Simulation summary

Crystal & Symmetry & Case & Theory & Remark & Mean atomic volume [Å3/atom] & expt. \\
\hline
Hg3ZnS2Se2 & Cmm2 & - & Stillinger-Weber (force field) & - & 25 & - \\
HgMnSSe & Cm, #8 & - & HSE06 & not the ground state & 26 & - \\
β-BeO & - & -2% (110) biaxial strain & PBEsol & - & 7 & unstrained BeO (P42/mnm): volume = 6.97 Å³/atom (diffraction) \\
ordered GaP$_{0.8}$Sb$_{0.2}$ & Imm2, #44 & -0.5% (100) biaxial strain & GFN1-xTB (tight binding) & - & 23 & - \\
cubic CdCl$_{3}$Cs & - & +3% (001) biaxial strain & SevenNet-0+D3(BJ) (machine-learned potential) & - & 31 & unstrained CdCl3Cs (Pm-3m): volume = 28.12 Å³/atom (diffraction) \\
Hf$_{2}$O$_{9}$Pb$_{3}$Zr & P3m1, #156 & - & PBEsol & - & 14 & - \\
3R-WS2 & R3m & - & r2SCAN+D3(BJ) & - & 18 & volume = 17.74 Å³/atom (diffraction) \\
HgMgTe$_{4}$Zn$_{2}$ & P3m1, #156 & - & PBEsol & - & 31 & - \\